Computed values

B11 ZrAg (P4/nmm) by PBEsol -> D(E) averaged from about 0.2 eV below to about 0.2 eV above E_F 0.560 states/eV per atom, average electron speed at the Fermi level 4.956 10⁵ m/s
1T-titanium diselenide by PBE+D3(BJ) -> compression modulus 45 GPa
WMoS4, atomically thin sheet, strained +1.5% along both in-plane axes by HSE06 -> calculated lowest direct band-gap energy E_dir 2.212 eV
trigonal NbMoN2 (P-3m1), ε = -3% along [0001], all other strain components zero by PBEsol -> D(E) averaged from about 0.2 eV below to about 0.2 eV above E_F 0.367 states/eV per atom, uniaxial stress σ (positive in tension) -27.05 GPa
rhombohedral LaDyAl2O6 (R32) by PBEsol -> mean atomic volume 10.5 A^3/atom
monoclinic Si2GeO6 (C2) by rigid-ion Morse (force field) -> mean atomic volume 13.7 A^3/atom
rhombohedral Ti3Nb2N5 (R-3m) by PET-OMAD-S (machine-learned potential) (remark: without LO-TO splitting) -> highest phonon wavenumber at q = 0 (without LO–TO splitting) 626 cm^-1
CoCuSn2 (P-3m1), -2.4% biaxial strain in the (11-20) plane by MS2 -> D(E) averaged from about 0.2 eV below to about 0.2 eV above E_F 0.550 states/eV per atom, average electron speed at the Fermi level 6.326 10⁵ m/s, E(ε) − E(0) 11.94 meV per atom, mean in-plane stress σ_∥ (positive = tensile) -4.516 GPa
Mo4SSeTe6, atomically thin sheet, strained +3% along both in-plane axes by PBE (remark: doubtful) -> electron work function 4.80 eV
titanium nitride by LAK -> D(E) averaged from about 0.4 eV below to about 0.4 eV above E_F 0.425 states/eV per atom
monoclinic MgZn5O6 (Cm) by PBE -> conduction-band effective mass 0.18 m0
trigonal Ga3AlN4 (P3m1), [0001], [1-100] shear strain component = +1.2% by CHGNet 0.3.0 (machine-learned potential) -> E(ε) − E(0) 0.341 meV per atom, σ_shear 0.750 GPa
hexagonal Zr12MnCoTe4 (P-62m), +2% (0001) biaxial strain by SevenNet-0 (machine-learned potential) -> E(ε) − E(0) 7.050 meV per atom, mean in-plane stress σ_∥ (positive = tensile) 2.614 GPa
hexagonal WMoSe4 (P-6m2), +1.2% (0001) biaxial strain by HSE06 -> calculated lowest direct band-gap energy E_dir 1.696 eV [measured: unstrained WMoSe4 (alloy, P63/mmc): smallest direct gap 1.6 eV (80 K, reflectance)]
trigonal Al2InGa3Sb6 (P31m), -2.4% (0001) biaxial strain by PBEsol -> lattice parameter a 7.383 Å, unit-cell parameter c 7.288 Å, mass density 5.350 g/cc, mean distance to the closest neighbouring atom 2.630 Å, smallest first-neighbour distance of antimony 2.611 Å, longest Sb–neighbour distance in the first coordination sphere 2.804 Å
rhombohedral InGaAl2P4 (R3m) by GFN1-xTB (tight binding) -> mean atomic volume 22.8 A^3/atom
trigonal TiNb3Al2C2 (P3m1) by PBE -> calculated band gap 0.00 eV
triclinic Cr3Te2O10 (P-1) by PBE+U -> mean atomic volume 11.8 A^3/atom
In2PI (P3m1), +1.6% biaxial strain in the (0001) plane by r2SCAN+D4 -> D(E) averaged from about 0.4 eV below to about 0.4 eV above E_F 0.189 states/eV per atom
tetragonal BaCa2PbS (P4/mmm) by WC -> elastic stiffness coefficient c44 12.56 GPa
ScInAl2N4 (I-4) by PBEsol -> calculated lowest direct band-gap energy E_dir 2.780 eV
SnPb3O4 (I4mm), -2.4% biaxial strain in the (001) plane by GW (G0W0@PBE) -> calculated lowest direct band-gap energy E_dir 2.204 eV
trigonal BiLuO3 (P3m1) by PBE+D3 -> lowest optical phonon frequency at Γ (imaginary shown as negative) 74.24 cm^-1
TiNb2Mo3N6 (P3m1), +6.75% shear strain between [11-20] and [1-100] by r2SCAN -> D(E) averaged from about 0.4 eV below to about 0.4 eV above E_F 0.415 states/eV per atom, E(ε) − E(0) 22.46 meV per atom, σ_shear 10.84 GPa
hexagonal NbW3S8 (P-6m2), +2.4% equibiaxial strain in (0001), other strain components zero by PBE+D3(BJ) -> calculated band gap 0.00 eV
cubic Na2InSn (F-43m) by SevenNet-l3i5 (machine-learned potential) -> elastic stiffness coefficient c11 19.07 GPa, elastic stiffness coefficient c12 22.06 GPa, elastic stiffness coefficient c44 -13.15 GPa
Cs2VMo3O12 (C2) by r2SCAN -> total magnetic moment per atom 0.06 μB per atom
tetragonal TiZrC2 (P4/mmm), at the lattice parameters of TiTaC2 by SCAN -> calculated band gap 0.00 eV
trigonal MgCdZnS3 (P3m1) by WC -> calculated lowest direct band-gap energy E_dir 1.785 eV
trigonal BAl2N3 (P3m1), at p = 3 GPa by PBEsol -> volumetric change -1.267 %
tetragonal Ca2LaCP (P4mm), +1.5% (001) biaxial strain by PBEsol -> mean atomic volume 24.8 A^3/atom
rhombohedral magnesium metasilicate (R32) by PBE -> calculated lowest direct band-gap energy E_dir 5.410 eV [measured: MgSiO3 (enstatite, Pbca): band gap 8.8 eV (300 K, normal-incidence specular reflectance)]